DFT results

| Crystal | Symmetry | Method | Remark | Formation energy [eV/atom] | experiment |
|---|---|---|---|---|---|
| rock-salt MgS | Fm-3m | GGA-PBEsol | - | -1.49 | formation enthalpy = -351 kJ/mol (rock-salt, 298 K) |
| Al4As3Sb | Pmm2 | PET-OMAD-S (machine-learned potential) | - | -0.34 | - |
| sinoite (disilicon dinitride oxide) | - | GGA-PBE | doubtful: it includes the strain energy of another functional's geometry | -1.64 | formation enthalpy = -888 kJ/mol (powder, 298.15 K, Knudsen-cell mass spectrometry) |
| Ba3Mg2ZnB3O9F3 | R3 | GGA-PBE | - | -2.82 | - |
| monoclinic As<sub>2</sub>SeS<sub>2</sub> | #8 | rev-vdW-DF2 | - | -0.20 | - |
| monoclinic Fe<sub>5</sub>Ni<sub>2</sub> | #12 | PET-OMat-S (machine-learned potential) | - | 0.04 | - |
| monoclinic TaMoSe<sub>4</sub> | #8 | GGA-PBE | doubtful: it includes the strain energy of another functional's geometry | -0.71 | - |
| trigonal sodium tellurite | #147 | SCAN | - | -1.65 | Na2TeO3 (P21/c): formation enthalpy = -1003 kJ/mol, or -1.733 eV/atom |